Simulation summary

Measurements on Zn3Cu2Ce (P6/mmm) find a volume of 16.45 Å³/atom (diffraction). hexagonal Zn$_3$Cu$_2$Ce in P6/mmm, No. 191 was studied in DFT-r2SCAN, where its volume equals 16.4 Å³/atom.
La2RhGe in P21/m was studied in DFT-r2SCAN, where its volume equals 26.4 Å³/atom.
Experimentally, LuTe (Fm-3m) has a volume of 26.48 Å³/atom (diffraction). Within r2SCAN+rVV10, B1 LuTe is found to have a volume of 26.9 Å³/atom.
Within DFT-r2SCAN, tetragonal Pd$_{12}$Sc$_3$Sb in P4/mmm, No. 123 is found to have a volume of 15.8 Å³/atom.
As measured, Ge (P43212) has a volume of 20.45 Å³/atom (diffraction). Within DFT-r2SCAN, type-II clathrate Ge is found to have a volume of 26.1 Å³/atom.
monoclinic ZnMg$_2$La$_8$ in C2/m, No. 12 was studied in DFT-r2SCAN, where its volume equals 33.4 Å³/atom.
Within r2SCAN+rVV10, rhombohedral Ag$_2$Na$_3$Cl$_6$ in R$\bar{3}$m, No. 166 is found to have a volume of 21.9 Å³/atom.
rhombohedral Mn$_9$NbHf$_2$ in R$\bar{3}$m, No. 166 was studied in DFT-r2SCAN, where its volume equals 15.2 Å³/atom.
orthorhombic In$_3$Ag$_2$Ca in Immm, No. 71 was studied in DFT-r2SCAN, where its volume equals 23.6 Å³/atom.
monoclinic BiPtMg$_4$ in C2/c, No. 15 was studied in DFT-r2SCAN, where its volume equals 23.1 Å³/atom.
Within DFT-r2SCAN, orthorhombic W$_6$Ta$_5$Ti in Immm, No. 71 is found to have a volume of 16.7 Å³/atom.
Within DFT-r2SCAN, Y5Ir2Ag2 in Cmce is found to have a volume of 24.3 Å³/atom.
Within DFT-r2SCAN, monoclinic PuRb$_2$O$_3$ in C2/m, No. 12 is found to have a volume of 18.9 Å³/atom.
Within r2SCAN+rVV10, monoclinic Zr$_6$Tl$_4$CCl$_{18}$ in C2/m, No. 12 is found to have a volume of 25.8 Å³/atom.
orthorhombic PtRhVNb in Pmmm, No. 47 was studied in DFT-r2SCAN, where its volume equals 14.9 Å³/atom.
Within r2SCAN+rVV10, Tl4TeSe5 in I4/m is found to have a volume of 27.3 Å³/atom.
Within DFT-r2SCAN, Li<sub>4</sub>PdHgSn<sub>2</sub> in P-4m2 is found to have a volume of 17.4 Å³/atom.
Ba4In3 in R-3m was studied in DFT-r2SCAN, where its volume equals 44.1 Å³/atom.
As measured, BaPuO3 (Pnma) has a volume of 16.84 Å³/atom (diffraction). Within r2SCAN+U, BaPuO3 in Pm-3m is found to have a volume of 17.2 Å³/atom.
tetragonal Rh$_2$MgSc$_3$ in P4/mmm, No. 123 was studied in DFT-r2SCAN, where its volume equals 18.8 Å³/atom.
Within DFT-r2SCAN, tetragonal BiSn$_6$Ir$_5$ in I4mm, No. 107 is found to have a volume of 20.3 Å³/atom.
cubic GaLa$_4$Se$_3$ in Pm$\bar{3}$m, No. 221 was studied in r2SCAN+rVV10, where its volume equals 28.7 Å³/atom.
orthorhombic Cs$_3$PO$_3$F$_2$ in Fmm2, No. 42 was studied in DFT-r2SCAN, where its volume equals 21.6 Å³/atom.
KLiThSe3 in Cmcm was studied in r2SCAN+rVV10, where its volume equals 28.1 Å³/atom.
double perovskite TaAlCa$_2$O$_6$ was studied in DFT-r2SCAN, where its volume equals 11.1 Å³/atom.
monoclinic ZnAg$_4$F$_7$ in C2/m, No. 12 was studied in DFT-r2SCAN, where its volume equals 13.3 Å³/atom.
trigonal PdPaGeH in P3m1, No. 156 was studied in DFT-r2SCAN, where its volume equals 15.6 Å³/atom.
monoclinic CaBa$_5$ in C2/m, No. 12 was studied in DFT-r2SCAN, where its volume equals 63.3 Å³/atom.
tetragonal Au$_4$Cu$_5$ in I4/mmm, No. 139 was studied in DFT-r2SCAN, where its volume equals 14.3 Å³/atom.
rhombohedral CrTlNa$_2$Br$_6$ in R3, No. 146 was studied in r2SCAN+U+rVV10, where its volume equals 29.6 Å³/atom.
CrPt2Cu in I4/mmm was studied in DFT-r2SCAN, where its volume equals 13.9 Å³/atom.
orthorhombic BiY$_2$SbO$_8$ in Cmmm, No. 65 was studied in DFT-r2SCAN, where its volume equals 13.8 Å³/atom.